Computed values

ZnCd3O4 in Pmmm by HSE06 → calculated minimum direct band gap 0.972 eV; vs experiment: ZnCd3O4 (alloy, Fm-3m): optical gap 2.8 eV
Ga4As3Sb in R3m by HSE06 → calculated minimum direct band gap 0.379 eV; vs experiment: GaAs0.75Sb0.25 (alloy, F-43m): band gap 1.08 eV (film, 300 K, photoemission)